Task: estimate the DFT-PBEsol result for NbSiC2 (space group Ima2) (remark: doubtful: it includes the strain energy of another functional's geometry).
Answer: relative energy E$_{rel}$ (reference: R3m ordering) 50.44 meV/atom

Q: What does DFT-PBEsol give for HfTa4NbC6 (space group P3m1) (-2.4% uniaxial strain along [11-20])?
A: The calculated bandgap is 0.0 eV.

Task: estimate the DFT-r2SCAN result for shandite (Pb$_{2}$Ni$_{3}$S$_{2}$) (+3% (0001) biaxial strain).
Answer: volume 18 A^3/atom
As measured, unstrained Pb2Ni3S2 (R-3m) has a volume of 17.51 Å³/atom (diffraction).

Task: estimate the DFT (LDA) result for ordered GaTe$_{0.5}$Se$_{0.5}$ (space group P-6m2) (ordered, space group P-6m2, 30% unlike pairs) (remark: doubtful: it includes the strain energy of another functional's geometry).
Answer: energy relative to the P3m1 ordering with 40% unlike pairs -0.509 meV/atom

Q: What does DFT-PBE give for Nb$_{2}$TaNa$_{3}$O$_{9}$ (space group P-3m1) (at 15 GPa)?
A: The lattice parameter along the a axis is 5.495 angstrom, the lattice constant c is 6.729 angstrom, the density is 5.471 g cm⁻³, the mean distance to the closest neighbouring atom is 2.101 angstrom, the shortest Na–neighbor distance in the first coordination shell is 2.740 angstrom and the maximum first-shell bond length around sodium is 2.756 angstrom.

Q: What does DFT-PBE give for germanium (space group P6$_{3}$/mmc) (remark: without LO-TO splitting)?
A: The top zone-centre optical mode is 105 cm-1.
Experiment gives it a highest zone-centre phonon of 299 cm⁻¹ (4-layer polytype, powder, Raman).

Q: What does DFT-HSE06 give for Hf2ZrTiS8 (space group P-42m) (at 5 GPa)?
A: The calculated bandgap is 1.5 eV.

Q: What does DFT-PBE give for Ni$_{6}$CoMn (space group C2/m) (+1% (001) biaxial strain, out-of-plane dimension fixed)?
A: The total magnetic moment per atom is 1.1 μ_B/atom.